Simulation summary

With DFT-LDA, we obtain for Sc-substituted polar orthorhombic Hf0.5Zr0.5O2 with Sc on 12.5% of cation sites and 3.12% of the O sites vacant to compensate it ((111) film, 0% biaxial strain, one Hf14Zr14Sc4O62 SQS) (remark: not checked against measurements; the polar phase is strongly distorted) an a-axis length of 5.145 Å, a unit-cell parameter b of 5.009 Å and a c-axis lattice constant of 5.037 Å.
Experiment gives LiAl (Fd-3m) a = 6.37 Å (δ, cubic). With DFT (PBEsol), we obtain for NaTl-type LiAl a unit cell dimension a of 6.3186 Å.
Experiment gives SrZn2Ge2 (I4/mmm) a = 4.37, c = 10.61 Å. With r2SCAN meta-GGA, we obtain for SrZn2Ge2 (space group I4/mmm, tetragonal) a unit cell dimension a of 4.388 Å and a c lattice constant of 10.522 Å.
With r2SCAN+rVV10, we obtain for In-doped layered hexagonal AlN (8.33% of cation sites, layers held flat) (+3% biaxial strain relative to the wurtzite phase's (0001) plane, one Al44In4N48 SQS cell) (remark: not checked against measurements) an a-axis length of 3.232 Å and a c-axis lattice constant of 4.358 Å.
Calculations on polar orthorhombic ZrO2 with Ge substituting for 6.25% of the cations ((001) film, -2% biaxial strain, one Zr30Ge2O64 SQS) with r2SCAN meta-GGA (remark: not checked against measurements) yield an a-axis length of 5.212 Å, a unit-cell parameter b of 4.952 Å and a c-axis lattice constant of 5.144 Å.
Calculations on wurtzite ZnO with Sr on 4.17% of the cation sites (stress-free, one quasi-random Zn46Sr2O48 cell) with r2SCAN+rVV10 (remark: not checked against measurements) yield an a-axis length of 3.254 Å and a c-axis lattice constant of 5.223 Å.
Measurements on Ni2ZrSn (Fm-3m) find a = 6.27 Å (MnCu2Al type (Heusler), X-ray powder diffraction). With RPBE, we obtain for Heusler Ni2ZrSn a unit cell dimension a of 6.366 Å.
With r2SCAN meta-GGA, we obtain for wurtzite Al0.83Sc0.17N containing 16.7 at.% gadolinium relative to total cations (fully relaxed Al32Sc8Gd8N48 supercell, one special quasi-random structure) (remark: not checked against measurements) an a-axis length of 3.314 Å and a c-axis lattice constant of 5.127 Å.
Calculations on wurtzite Zn0.67Mg0.33O doped with Ce (4.17% of cation sites), charge-compensated by cation vacancies (4.17% of cation sites) (fully relaxed Zn28Mg16Ce2O48 supercell, one special quasi-random structure) with r2SCAN meta-GGA (remark: not checked against measurements) yield an a-axis length of 3.296 Å and a c-axis lattice constant of 5.085 Å.
Calculations on HfNiSi (space group Pnma, orthorhombic) (lattice constants ordered as b < a < c) with r2SCAN meta-GGA yield a unit cell dimension a of 6.393 Å, a b-axis lattice constant of 3.771 Å and a c lattice constant of 7.179 Å.
Calculations on Ta-substituted BaTiO3 perovskite (2 Ta replacing Ti, 1 Ba vacancy, 8-f.u. cell) (minimum-energy configuration among those sampled, fully optimized, Cm symmetry, a ≤ b ≤ c in pseudocubic notation) with DFT-LDA (remark: not checked against measurements) yield a unit-cell dimension a of 3.950 Å, a b lattice parameter of 3.950 Å, a c lattice parameter of 3.971 Å, a V/Z of 61.94 Å^3, a mean octahedron–anion–octahedron bond angle of 174.3 ° and a largest departure of a unit-cell angle from 90° of 0.2 °.
When BaSi2 (P-3m1) is measured, a = 4.061, c = 5.293 Å (polycrystal, powder XRD). Calculations on trigonal BaSi2 with DFT (PBEsol) yield a unit cell dimension a of 4.034 Å and a c lattice constant of 5.203 Å.
Calculations on the perovskite polymorph of NaTaO3 ((001) film at +3% biaxial strain, space group Cc, pseudocubic axes a ≤ b) with DFT-LDA (remark: not checked against measurements) yield a unit-cell dimension a of 3.962 Å, a b lattice parameter of 3.962 Å, a c lattice parameter of 3.809 Å, a V/Z of 59.80 Å^3 and a mean octahedron–anion–octahedron bond angle of 159.6 °.
With DFT (PBEsol), we obtain for Sc-substituted polar orthorhombic Hf0.5Zr0.5O2 with Sc on 6.25% of cation sites and 1.56% of the O sites vacant to compensate it ((111) film, 0% biaxial strain, one Hf15Zr15Sc2O63 SQS) (remark: not checked against measurements) an a-axis length of 5.229 Å, a unit-cell parameter b of 5.031 Å and a c-axis lattice constant of 5.075 Å.
Calculations on the anatase polymorph of TiO2 with 2 Sc and 1 W incorporated substitutionally at Ti sites for every 8 formula units (lowest-energy arrangement identified, unstressed, Cm, a ≤ b in the ideal anatase setting) with r2SCAN+rVV10 (remark: not checked against measurements) yield a unit-cell dimension a of 3.823 Å, a b lattice parameter of 3.830 Å, a c lattice parameter of 9.776 Å, a V/Z of 35.78 Å^3 and a largest departure of a unit-cell angle from 90° of 0.2 °.
With r2SCAN+rVV10, we obtain for cubic rocksalt (B1) GaN with calcium and silicon substituting 4.17% and 4.17% of the cations, respectively (fully relaxed Ga44Ca2Si2N48 supercell, one special quasi-random structure) (remark: not checked against measurements) an a-axis length of 4.230 Å.